DFT results

GW (G0W0@r²SCAN) predicts that antimony orthophosphate (SbPO$_4$) (P2$_1$/m, no. 11) (start: r²SCAN) has a calculated bandgap energy of 6.66 eV.

r²SCAN predicts that LiTlAl2Te4 (I422) has an optical permittivity ε$_{opt}$ of 8.69.

r²SCAN gives Rh$_2$NbIn (Fm-3m, no. 225) a maximum atomic magnetic moment μ$_{max}$ of 0.40 Bohr magnetons, a μ_0M_s of 0.20 T, a spin polarization ratio at the Fermi energy (absolute value) of 10 % and an E(lowest non-FM order) − E(FM) of 6 meV per magnetic atom.

r²SCAN+rVV10 predicts that sulvanite-type copper tantalum selenide (P-43m, no. 215) has a mass density of 6.45 g/cm3, an energy relative to competing phases of -68 meV atom⁻¹ and a cohesive energy per atom of 4.51 eV per atom.

r²SCAN+rVV10 predicts that Sc$_2$Pt$_2$Sn (P4/mbm, no. 127) has a net magnetic moment μ of 0.00 μ_B/atom.

r²SCAN predicts that NiSi$_4$ (P3m1, no. 156) (NM calculation) has an E$_{form}$ of -0.08 eV per atom.

Experiment gives LaTaO4 (monoclinic P21/c) an electronic permittivity of 4.63 (ceramic, 300 K, infrared reflectivity fit). r²SCAN predicts that lanthanum orthotantalate (LaTaO$_4$) (Cmc2$_1$, no. 36) has an optical permittivity ε$_{opt}$ of 4.71.

GGA-PBEsol predicts that CaMgBi$_2$ (P4/nmm, no. 129) has a resistivity ρ at 300 K of 37.2 μΩ·cm.

PBE+D3 predicts that LiTa2Se4 (P-3m1) has a mass density of 8.61 g/cm3 and a Fermi-level density of states of 0.45 per eV per atom.

r²SCAN+rVV10, for the best-conducting or the mean polarisation predicts that Sc$_2$HfSe$_4$ (P2/c, no. 13) (wavelength: 633, thickness: 200) has an energy of the first plasmon for the polarisation of highest conductivity or averaged over polarisations of 1.68 eV.

r²SCAN+rVV10, from the optical spectrum gives KCo$_2$Se$_2$ (I4/mmm, no. 139) a Drude plasma frequency of 1.95 eV.

r²SCAN gives Ga$_4$Al$_2$O$_9$ (C2/m, no. 12) an electron effective mass for density of states calculations of 0.32 m_e, a minimum directional electron effective mass of 0.30 m_e, a largest principal value of the conduction-band effective mass tensor of 0.34 m_e, a splitting between the lowest and next conduction bands at the conduction band minimum of 2.65 eV, a valence-band DOS effective mass of 5.80 m_e and a smallest principal effective mass of holes of 2.45 m_e.

GGA-PBEsol predicts that AuSnAs (P2$_1$3, no. 198) has an ω$_{ln}$ of 10.6 meV and a product λ⟨ω²⟩ of EPC constant and mean square phonon frequency of 67 meV².

r²SCAN gives Li$_2$PdSi (F-43m, no. 216) a mean atomic volume of 12.9 Å³ per atom.

r²SCAN predicts that Sc2Ag2C (P-3m1) has a net magnetic moment μ of 0.00 μ_B/atom.

r²SCAN gives PrOs$_2$B$_2$ (Fddd, no. 70) a mean atomic volume of 15.2 Å³ per atom.